Benchmark for orthorhombic langbeinite-type Tl2Cd2(SO4)3

Volume. Calculations give 14.74 Å³/atom with r2SCAN meta-GGA. Experiment gives 14.63 Å³/atom (85 K, diffraction).